{"formula": "monoclinic NbVO4", "sg": "P21/c, No. 14", "xc": "r2SCAN+U", "ΔE_f [eV per atom]": -2.8}
{"formula": "orthorhombic Mn3CuAl4", "sg": "Pmmm, No. 47", "xc": "r2SCAN", "ΔE_f [eV per atom]": -0.3}
{"formula": "monoclinic CdFe(SO4)2", "sg": "C2/m, No. 12", "xc": "r2SCAN+U", "ΔE_f [eV per atom]": -1.6}
{"formula": "Si2C6H18S", "sg": "C2/c", "xc": "r2SCAN", "ΔE_f [eV per atom]": -0.3}
{"formula": "tetragonal CuAl3P2Se2", "sg": "P-4m2, No. 115", "xc": "r2SCAN+rVV10", "ΔE_f [eV per atom]": -0.7}
{"formula": "monoclinic BiAlS2", "sg": "P21, No. 4", "xc": "r2SCAN", "ΔE_f [eV per atom]": -0.8}
{"formula": "B2 FeCo", "xc": "PBEsol", "ΔE_f [eV per atom]": 0.0}
{"formula": "monoclinic AlI3", "sg": "C2/m, No. 12", "xc": "r2SCAN", "ΔE_f [eV per atom]": -0.8, "measured": "AlI3 (P21/c): formation enthalpy -75.2 kcal/mol (298 K)"}
{"formula": "Li2PtGa", "sg": "F-43m", "xc": "r2SCAN", "ΔE_f [eV per atom]": -0.7}
{"formula": "Ba2Ni5Ge4", "sg": "C2/m", "xc": "r2SCAN", "ΔE_f [eV per atom]": -0.5}
{"formula": "orthorhombic LaCu4Ga", "sg": "Cmmm, No. 65", "xc": "r2SCAN", "ΔE_f [eV per atom]": -0.3}
{"formula": "antiperovskite Mn3RhN", "xc": "r2SCAN", "ΔE_f [eV per atom]": -0.5}
{"formula": "monoclinic HfMoSb4", "sg": "Cm, No. 8", "xc": "PBE0", "ΔE_f [eV per atom]": -0.3}
{"formula": "orthorhombic HfMoO4", "sg": "Cmmm, No. 65", "xc": "r2SCAN0", "ΔE_f [eV per atom]": -2.9}
{"formula": "Y3Ir7B2", "sg": "R-3m", "xc": "r2SCAN", "ΔE_f [eV per atom]": -0.8}
{"formula": "tetragonal CaScMn4Si4", "sg": "P4/mmm, No. 123", "xc": "r2SCAN", "ΔE_f [eV per atom]": -0.5}
{"formula": "BaAl2Te2Se2", "sg": "Cccm", "xc": "r2SCAN", "ΔE_f [eV per atom]": -1.3}
{"formula": "hexagonal ThMnCo4", "sg": "P-6m2, No. 187", "xc": "r2SCAN", "ΔE_f [eV per atom]": -0.1}
{"formula": "tetragonal MnCoAl5", "sg": "P4/mmm, No. 123", "xc": "PBEsol", "ΔE_f [eV per atom]": -0.2}
{"formula": "monoclinic Zr4AsTe5", "sg": "C2/m, No. 12", "xc": "r2SCAN+rVV10", "ΔE_f [eV per atom]": -1.1}
{"formula": "monoclinic TlAsO2", "sg": "Cc, No. 9", "xc": "r2SCAN", "ΔE_f [eV per atom]": -1.1}
{"formula": "orthorhombic CaAl2S4", "sg": "Fddd, No. 70", "xc": "r2SCAN", "ΔE_f [eV per atom]": -1.6}
{"formula": "trigonal SbTeBr", "sg": "P3m1, No. 156", "xc": "r2SCAN+rVV10", "ΔE_f [eV per atom]": -0.4}
{"formula": "orthorhombic Ca2VO4", "sg": "Pbam, No. 55", "xc": "r2SCAN+U", "ΔE_f [eV per atom]": -3.0}
{"formula": "cubic perovskite SrNbO3", "sg": "Pm-3m, No. 221", "xc": "r2SCAN", "ΔE_f [eV per atom]": -3.1}
{"formula": "rhombohedral Fe4AlSi3", "sg": "R3, No. 146", "xc": "r2SCAN", "ΔE_f [eV per atom]": -0.3}
{"formula": "orthorhombic Mg2Pt4Si3", "sg": "Cmce, No. 64", "xc": "r2SCAN", "ΔE_f [eV per atom]": -0.8}
{"formula": "orthorhombic YCoGa", "sg": "Pnma, No. 62", "case": "NSP calculation", "xc": "r2SCAN", "ΔE_f [eV per atom]": -0.4}
{"formula": "CaPd5", "sg": "P6/mmm", "xc": "r2SCAN", "ΔE_f [eV per atom]": -0.4}
{"formula": "tetragonal SrB2C2", "sg": "I4/mcm, No. 140", "xc": "r2SCAN", "ΔE_f [eV per atom]": -0.4}
{"formula": "C15 ZrCo2", "sg": "Fd-3m", "xc": "r2SCAN", "ΔE_f [eV per atom]": -0.2, "measured": "formation enthalpy -107 kJ/mol (298 K, direct synthesis calorimetry)"}
{"formula": "orthorhombic Nb2CoB2", "sg": "Immm, No. 71", "xc": "r2SCAN", "ΔE_f [eV per atom]": -0.6}